DFT results

Calculations on Na4HgTlSb [R3m] with r²SCAN yield a magnetic moment per atom of 0.00 μB/atom.

Calculations on RbWO3F [Cm] with r²SCAN yield a mass density of 5.82 g/cm^3, a signed distance to the hull of all other phases (positive above) of -16 meV/atom and a cohesion energy of 5.61 eV per atom.

With r²SCAN, we obtain for SbHCO [No. 31] a formation energy from the elements of 0.09 eV per atom.

Calculations on Hf₂TiCS₂ [No. 160] with r²SCAN yield a signed distance to the hull of all other phases (positive above) of 17 meV/atom and a density of states at the Fermi level of 0.08 per eV per atom.

With anisotropic Eliashberg theory in PBEsol, we obtain for AuCu3-type YSn₃ [No. 221] a superconducting critical temperature Tc (anisotropic Migdal–Eliashberg) of 5.4 K.

Calculations on MgGeO3 [R32] with r²SCAN yield an average electron effective mass of 0.34 mₑ.

Experimentally, RhTeCl (C2/m) has a band gap of 0.7 eV (295 K, transmission EELS excitation onset). With HSE06, we obtain for RhTeCl [No. 12] a calculated smallest direct band-gap energy Eg,dir of 1.68 eV.

Calculations on AsPO₄ [No. 8] with r²SCAN yield a formation energy from the elements of -1.85 eV per atom.

Calculations on Rb₇PaTa₆O₂₁ [No. 146] with r²SCAN yield a formation energy from the elements of -2.90 eV per atom.

Calculations on HoPd₄Ge₃ [No. 123] with r²SCAN yield a formation energy from the elements of -0.67 eV per atom.

In the lab, Ca3La3(BO3)5 (P63mc) shows a volume of 11.84 Å³/atom (diffraction). Calculations on Ca₃La₃(BO₃)₅ [No. 186] with r²SCAN yield a V/N of 11.8 Å3/atom.

Calculations on Li2Si4O9 [P42] with r²SCAN+rVV10 yield a formation energy from the elements of -2.89 eV per atom.

Calculations on Th₄Si₃Te₂ [No. 164] with r²SCAN yield a mass density of 8.53 g/cm^3, a signed distance to the hull of all other phases (positive above) of 6 meV/atom, a cohesion energy of 5.75 eV per atom and a density of states at the Fermi level of 0.43 per eV per atom.

With r²SCAN, we obtain for YMgGa [No. 189] a plasmonic quality factor −ε1/ε2 at 800 nm of 0.00, a 800 nm reflectivity of 59 %, a visible light transmittance of a film 10 nm thick of 18 % and a polarization-dependent reflectance difference (800 nm) of 10 points.

Calculations on Th₂Co₂Sn [No. 71] with r²SCAN yield a V/N of 22.0 Å3/atom.

With HSE06, we obtain for NaLiBr₂ [No. 26] a calculated Eg of 5.59 eV.

Calculations on Ti₂PbC [No. 194] with r²SCAN+rVV10 yield a solar absorptivity of a planar surface of 46 %, a plasmonic quality factor −ε1/ε2 at 633 nm of 0.00, a 633 nm reflectivity of 50 %, a visible light transmittance of a film 10 nm thick of 27 % and a polarization-dependent reflectance difference (633 nm) of 19 points.

Calculations on BaHgSn [No. 194] with r²SCAN+rVV10 yield a mass density of 7.57 g/cm^3, a signed distance to the hull of all other phases (positive above) of -26 meV/atom, a cohesion energy of 2.86 eV per atom and a density of states at the Fermi level of 0.06 per eV per atom.

Calculations on Ba3SbBr3 [Pm-3m] with HSE06 yield a calculated smallest direct band-gap energy Eg,dir of 1.55 eV.

Calculations on KIBr₂ [No. 123] with HSE06 yield a calculated Eg of 1.68 eV.

With r²SCAN+rVV10, we obtain for La2IrI [R-3m] a V/N of 31.7 Å3/atom.

Calculations on NaMn₂SbSe [No. 99] with r²SCAN yield a mass density of 4.14 g/cm^3, a signed distance to the hull of all other phases (positive above) of 13 meV/atom and a cohesion energy of 3.20 eV per atom.

Calculations on CsY(TeO₃)₂ [No. 14] with HSE06 yield a calculated smallest direct band-gap energy Eg,dir of 4.68 eV.

Calculations on Ca₂Cu₂Cl [No. 194] with r²SCAN+rVV10 yield a calculated Eg of 0.00 eV.